[PBE] Ba2ZnN2 [I4/mmm]: volume per atom = 22.8 Å³/atom; vs experiment: volume 22.51 Å³/atom (diffraction)
[PBE] NaCl-type AlAs: volume per atom = 18.7 Å³/atom; vs experiment: AlAs (F-43m): volume 22.67 Å³/atom (diffraction)
[PBE] Sr₂PH [P3m1]: volume per atom = 30.0 Å³/atom
[PET-OMat-S (machine-learned potential)] ZnO [F4̄3m]: volume per atom = 12.4 Å³/atom; vs experiment: ZnO (P63mc): volume 11.90 Å³/atom (293 K, diffraction)
[r²SCAN] Mn₃VAl₂B₄ [Cm]: volume per atom = 9.2 Å³/atom
[MACE-MPA-0 (machine-learned potential)] Sr2CuO4 [I4/mmm]: volume per atom = 13.6 Å³/atom
[PBEsol] Ag₂Cu₃Al₅ [C2/m]: volume per atom = 15.0 Å³/atom
[PET-OMAD-S (machine-learned potential)] Cd₃HgZnTe₅ [P1]: volume per atom = 33.0 Å³/atom
[PBEsol] LaYAl₂O₆ [P4/mmm]: volume per atom = 10.3 Å³/atom
[PBEsol] HfCoNiSi₂ [I4̄m2]: volume per atom = 13.1 Å³/atom
[PBEsol] PdSe₂ [Pa3̄]: volume per atom = 19.4 Å³/atom; vs experiment: PdSe2 (Pbca): volume 21.20 Å³/atom (diffraction)
[PBEsol] Ga₂PSb [Pm]: volume per atom = 24.0 Å³/atom
[PET-OMAD-S (machine-learned potential)] TiMoGe₂Si₂ [C2]: volume per atom = 14.3 Å³/atom
[PBE] In₂PBi [R3m]: volume per atom = 33.4 Å³/atom
[LDA] NiB [Cmcm]: volume per atom = 7.6 Å³/atom; vs experiment: volume 8.02 Å³/atom (diffraction)
[RPBE] TaVO₅ [Pmn2₁]: volume per atom = 13.6 Å³/atom; vs experiment: TaVO5 (Pnma): volume 16.19 Å³/atom (diffraction)